Calculated properties

TiN (titanium nitride), (001) facet, 4.2 Å film / PBEsol / workfunction: 2.68 eV; vs lab value: TiN (Fm-3m): work function 3.9 eV (device electrode)
(010)-oriented Ge2 Nb1 Si2 W1 surface (No. 8), 8.2 Å film / PBEsol / workfunction: 4.68 eV
SrSi₂ (strontium silicide) (No. 166), (112̄0) facet, 9.7 Å film / PW91 / workfunction: 3.23 eV
NiAs, (11-20) film, about 7 Å thick, with Co for the outermost Ni / PBEsol / workfunction: 5.02 eV
(010)-oriented C1 Ge1 Si1 surface (No. 44), 3.4 Å film / PBEsol / workfunction: 3.68 eV
(001)-oriented C1 N2 Ti3 surface (No. 139), 6.4 Å film / PBEsol / workfunction: 3.00 eV
BaSi₂ (barium silicide) (No. 141), (110) facet, 8.3 Å film / PBE / workfunction: 3.13 eV
(100)-oriented C11b WSi₂ surface, 8.1 Å film / PBE / workfunction: 4.98 eV; vs lab value: WSi2 (I4/mmm): work function 4.7 eV (approximate mid-value of reported values)
Zr₂TiN₃ (zirconium titanium nitride) (No. 164), (101̄0) facet, 5.5 Å film / PBE / workfunction: 3.60 eV
TiVSi4 (P2/c), (001) surface, 8.1 Å film / r2SCAN+rVV10 / workfunction: 4.23 eV
intermetallic TaW, (010) film, about 12 Å thick ({110} on the underlying cubic axes), with Ti for the outermost Ta / LDA / workfunction: 4.26 eV
intermetallic AgCuIn₄, (100) film, about 10 Å thick / PBEsol / workfunction: 4.04 eV
ZrSnSe₄ (zirconium tin selenide) (No. 10), sheet, 1 layer / LDA / workfunction: 6.14 eV
FeB-type YPt (Pnma), (010) surface, 6.7 Å film / PW91 / workfunction: 3.24 eV
HfTiSe4, Cl substituting for Se (next to 2 Hf and 1 Ti) in a sheet, 12.5% Cl / MS2 (remark: doubtful) / workfunction: 4.95 eV
(100)-oriented As1 Fe1 Sb1 surface (No. 31), 6.0 Å film / PBEsol (remark: doubtful) / workfunction: 4.44 eV
TaRu2Al (P4/mmm), (110) surface, 4.4 Å film / PBEsol / workfunction: 4.73 eV
intermetallic NiAl, (110) film, about 10 Å thick, with In for the outermost Al / PBEsol / workfunction: 4.21 eV
ZnGePAs (R3m), (11-20) surface, 5.9 Å film / LDA / workfunction: 5.29 eV
Mo₃ReS₈ (molybdenum rhenium sulfide) (No. 8), sheet, 2 layers / LDA (remark: doubtful) / workfunction: 4.39 eV
(100)-oriented intermetallic NbNiAl₂ surface (No. 119), 5.7 Å film / PBE / workfunction: 4.21 eV
Ta₂NbSi₆ (tantalum niobium silicide), (001) film, about 13 Å thick ({0001} on the underlying hexagonal axes), with Mo for the outermost Ta / PBE / workfunction: 4.44 eV
3R-TaS2 (R3m), sheet, 4 layers / rev-vdW-DF2 / workfunction: 6.16 eV; vs lab value: TaS2 (P63/mmc): work function 5.6 eV
LiPt2Sn (P63/mmc), (10-10) surface, 7.8 Å film / PBE / workfunction: 4.47 eV